tetragonal Cu2CdSiSe4 (space group #121) was studied in r²SCAN, where its largest component of the Pockels tensor equals 3.03 pm/V, its largest EO figure of merit n³r equals 75.2 pm/V and its maximum electro-optic figure of merit n³r/ε (ε along the field) equals 6.72 pm/V.

Within HSE06 + SOC, tetragonal Ba2In2O5 (barium indate) (space group #123) is found to have a thermoelectric power of the undoped crystal at 900 K of -377 uV/K.

half-Heusler ScNiBi (space group #216) was studied in HSE06 + SOC, where its thermoelectric power of the undoped crystal at 300 K equals 33 uV/K, its thermoelectric power of the undoped crystal at 600 K equals -3 uV/K and its thermoelectric power of the undoped crystal at 900 K equals -14 uV/K.

Within r2SCAN + SOC, electrons in brushite CaHPO4·2H2O is found to have a Seebeck coefficient (1e+18 cm⁻³ doping, 300 K) of -406 uV/K, a Seebeck coefficient (1e+19 cm⁻³ doping, 300 K) of -215 uV/K and a Seebeck coefficient (1e+20 cm⁻³ doping, 300 K) of -69 uV/K.

Within r²SCAN, Ba4AgAuO6 (space group Cmcm) is found to have a mean atomic volume of 18 Å³/atom. In the lab, Ba4AgAuO6 (Cmcm) shows a volume of 18.22 Å³/atom (diffraction).

Within r²SCAN, Ca2SF2 (space group P-3m1) is found to have a root-mean-square displacement of calcium along the c axis at 298 K of 0.081 Å, a root-mean-square displacement of calcium perpendicular to the c axis at 298 K of 0.085 Å, a root-mean-square displacement of sulfur along the c axis at 298 K of 0.082 Å, a root-mean-square displacement of sulfur perpendicular to the c axis at 298 K of 0.082 Å, a root-mean-square displacement of fluorine along the c axis at 298 K of 0.091 Å and a root-mean-square displacement of fluorine perpendicular to the c axis at 298 K of 0.105 Å.

alpha-copper(II) orthovanadate (space group #2) was studied in r²SCAN, where its root-mean-square displacement of Cu along one axis at 0 K equals 0.046 Å, its root-mean-square displacement of V along one axis at 0 K equals 0.039 Å and its root-mean-square displacement of O along one axis at 0 K equals 0.061 Å.

Within r2SCAN + SOC, triclinic AuSeO3 (space group #2) (remark: The undoped crystal's own electrons and holes change the coefficient by 10 μV/K or more up to 10¹⁸ per cm³ at 900 K, and the second set's often at heavier doping and lower temperature too. Those values hang on the gap, and on giving electrons and holes the same relaxation time. r2SCAN usually makes a gap too narrow. HSE06 gives these bands a gap of 2.17 eV) is found to have an intrinsic charge-carrier density (n_i, 600 K) of 5.2e+15 cm^-3 and an intrinsic charge-carrier density (n_i, 900 K) of 5.9e+17 cm^-3.

Within r2SCAN + SOC, electrons in BaAlF5 (space group P212121) is found to have a peak thermoelectric power factor per relaxation time at 300 K of 2.9 ×10¹⁰ W/(m K² s), a peak thermoelectric power factor per relaxation time at 600 K of 8.3 ×10¹⁰ W/(m K² s) and a peak thermoelectric power factor per relaxation time at 900 K of 14 ×10¹⁰ W/(m K² s).

Within r2SCAN+U, cubic Ba2LaFeO6 (space group #225) (at 600 K) is found to have a median phonon mean free path for heat conduction of 1.8 nm, a median group velocity v_g of the heat carriers of 2.4 km/s and a median lifetime of the phonons responsible for heat conduction of 1.1 ps.

Within r2SCAN+rVV10, trigonal Bi2In2Te5 (space group #164) (at 300 K) is found to have a median phonon mean free path for heat conduction of 4.7 nm, a median group velocity v_g of the heat carriers of 1.0 km/s and a median lifetime of the phonons responsible for heat conduction of 4.1 ps.

Within r2SCAN+U, monoclinic Zn2MnO3 (space group #9) (at 300 K) is found to have a lattice thermal conductivity along the a axis of 26 W/(m K), a b-axis lattice thermal conductivity of 26 W/(m K) and a κ_L,c of 27 W/(m K).